SnSi2GeO8 [No. 5] by DFT-PBEsol -> static dielectric constant 5.2
HfGeTe4 [No. 36], (110) surface, thickness t = 3.8 Å by PBE0@PBE -> calculated bandgap 2.72 eV [experiment: bulk HfGeTe4 (Cmc21): band gap 0.6 eV (UV-vis-NIR absorption)]
NiAg3 [No. 221], (111) surface, thickness t = 4.6 Å by DFT-PBE (remark: doubtful) -> density of states within about 0.2 eV of the Fermi energy 0.725 states/eV per atom
ordered Sn0.5Si0.5O2 [No. 31], (100) surface, thickness t = 7.4 Å by DFT-PBEsol -> conduction band minimum below the vacuum level 5.91 eV
Au4O3S3 [No. 5], (100) surface, thickness t = 8.6 Å by DFT-PBEsol -> calculated lowest direct band-gap energy E_dir 0.322 eV
cuprous chromite (CuCrO2) [No. 12], In substitutional on Cr, 1-in-8 replacement by AM05 -> total spin moment per cell 3 Bohr magnetons, largest local magnetic moment (spin contribution) 2.625 Bohr magnetons
Cd2P3I [No. 15], (001) surface, thickness t = 14.7 Å by revPBE (remark: doubtful: a missing or small moment may come from starting with too little spin, or none) -> work function φ 4.80 eV
ordered Cd0.5Zn0.5Se [No. 160], (11-20) surface, thickness t = 16.8 Å by DFT-PBE -> conduction band minimum below the vacuum level 4.48 eV
ordered Sc0.5In0.5N [No. 123], (110) surface, thickness t = 11.4 Å by r²SCAN+rVV10 -> IP 3.90 eV
ZrPbH3 [No. 63] by PET-MAD-S 1.6 (machine-learned potential) -> heat of formation -0.16 eV atom⁻¹
ordered Cd0.5Zn0.5O [No. 25], neutral O self-interstitial, +1% biaxial epitaxial strain on (100) (ordered-phase indexing), 32-atom simulation cell, elemental phases as reference by DFT (LDA) (remark: doubtful: it includes the strain energy of another functional's geometry) -> E_f 0.20 eV
HfZr2Ti2N5 [No. 160] by r²SCAN+rVV10 -> density of states within about 0.4 eV of the Fermi energy 0.355 states/eV per atom